Calculated properties

Formula  Space group  System  Functional  Remark  Result  measured
Rb2Te3  Pnma, no. 62  -  perturbation theory (r²SCAN)  -  ε_∞ used in AMSET 7.0  -
Hg2GeSiAs4  I-4  -  r²SCAN  -  K_0 64 GPa  -
SbTc2Ti  Fm-3m, no. 225  temperature: 300  r²SCAN  -  four-phonon contribution to the total scattering rate of heat-carrying phonons at 300 K (BTE, r2SCAN) 8.8 %; phonon mean free path at which the normalized cumulative κ_L reaches 0.5 (BTE with r2SCAN, T = 300 K) 38.4 nm  -
Ba4Nb2O12W  R3m, no. 160  -  r²SCAN  -  formation enthalpy -3.10 eV per atom  -
LuMoO4  P2/c  -  r²SCANh  -  magnetization M 0.00 μB per atom  -
LaNb2O7Rb2  Cmcm, no. 63  -  G0W0 from r²SCAN  -  G0W0 band narrowing at the Fermi level (r2SCAN starting point) -23 %; G0W0 occupied bandwidth (r2SCAN starting point) 1.54 eV; Z(E_F) from r2SCAN-based G0W0 0.573  -
Zr2Ge  I4/mcm  (101) surface  PBEsol  -  surface formation energy 2.06 J m-2  -
1T-palladium diselenide  P-3m1, no. 164  (0001) face  r²SCAN  -  vacuum work function 5.30 eV  PdSe2 (puckered pentagonal layered, Pbca): work function = 4.88 eV (film, 20 layers, Kelvin probe force microscopy)
La6O12W  R-3, no. 148  -  r²SCAN  -  K_0 132 GPa  -
LaOSbZn  P4/nmm, no. 129  -  r²SCAN+rVV10  -  V/N 21.1 Å³/atom  -
GaO6Sm3  Cmc21, no. 36  -  r²SCAN  -  highest principal lattice thermal conductivity (LTC) at 300 K from an r2SCAN phonon BTE calculation 6.25 W/m-K  -
ScCrO3 (scandium chromite)  Pnma, no. 62  temperature: 300  HSE06  without scattering by spins  largest principal value of the lattice thermal conductivity tensor at 300 K (HSE06, phonon BTE) 6.60 W/m-K; average isotopically pure lattice thermal conductivity at 300 K (BTE, HSE06) 5.73 W/m-K; a-axis lattice thermal conductivity at 300 K (BTE, HSE06) 6.60 W/m-K; lattice thermal conductivity along the b axis at 300 K from the Boltzmann transport equation with HSE06 5.38 W/m-K; κ_L along c at 300 K (HSE06, phonon BTE) 5.10 W/m-K  -
Au2Sb2Sr  P21/m, no. 11  -  r²SCAN  -  logarithmic average phonon frequency ω_log in r2SCAN 5.1 meV; intrinsic London penetration depth calculated with r²SCAN 65 nm; ξ_0 (clean limit, r2SCAN) 566 nm; superconducting gap variation over the Fermi surface (r2SCAN) 59 %; twice the first moment of the Eliashberg function α²F(ω) in r2SCAN 43 meV²  -
OsSc2Sn  Fm-3m, no. 225  -  r²SCAN  -  magnetization M 0.00 μB per atom  -
CuGeSi2Sr2  Fmmm, no. 69  -  r²SCAN  -  λ⟨ω²⟩ (r2SCAN, with any SOC correction) 68 meV²; α²F-weighted log-average phonon energy from r2SCAN, including any correction for SOC 19.5 meV  -
Bi(N3)3 (bismuth triazide)  P-1, no. 2  -  r²SCAN+rVV10  -  calculated VBM–CBM gap 2.45 eV  -
Ag2GeSeTe2  Imm2, no. 44  -  r²SCAN  -  magnetization M 0.00 μB per atom  -
TaW3  Immm, no. 71  (010) face  r²SCAN  -  vacuum work function 4.78 eV  -
GaSbSi2  I-42d, no. 122  element: Si  r²SCAN+rVV10, harmonic  -  lowest Γ-point optical phonon frequency (r2SCAN, negative if imaginary) 80 1/cm; highest Γ-point phonon frequency without LO-TO splitting (r2SCAN) 396 1/cm; lowest cell-doubling phonon frequency (r2SCAN, negative if imaginary) 62 1/cm; r²SCAN minimum phonon frequency (negative if imaginary, otherwise set to 0) 0 1/cm; upper limit of the r2SCAN phonon spectrum 397 1/cm; r2SCAN phonon frequency averaged over all modes 229 1/cm  -
ZrSiTe (zirconium silicon telluride)  P4/nmm, no. 129  -  LDA  -  formation enthalpy -0.89 eV per atom  -
Au7Pd2  C2/m, no. 12  -  r²SCAN  -  K_0 162 GPa  -
Al7Cr  Cmmm, no. 65  (001) face  r²SCAN  -  vacuum work function 4.19 eV  -
ZrO2  P42/nmc  -  PBE0  without LO-TO splitting  top zone-centre optical mode 661 1/cm  highest zone-centre phonon = 648 cm⁻¹ (tetragonal, powder, Raman spectroscopy)
Sb4SiSnZn2  I-4, no. 82  temperature: 300, mass of: Zn, mass: 121.8  Boltzmann equation in r²SCAN, with Zn's mass set to 121.8  -  share of κ_lat due to interband phonon tunnelling at 300 K (r2SCAN, Boltzmann equation, mass substitution on one element) 0.72 %; Γ_4ph/Γ_total of heat-carrying phonons at 300 K (r2SCAN, BTE, mass of one element changed) 9.9 %; Λ_50 at 300 K (phonon BTE, r2SCAN, mass of one element changed) 209.2 nm; lattice thermal conductivity along the a axis at 300 K from the Boltzmann transport equation in r2SCAN with the atomic mass of one element changed 8.68 W/m-K; r2SCAN lattice thermal conductivity κ_lat in the b direction at 300 K from the Boltzmann transport equation with one element's mass altered 8.68 W/m-K; phonon thermal conductivity in the c direction at 300 K from the BTE with r2SCAN force constants and one element assigned a different mass 7.67 W/m-K  -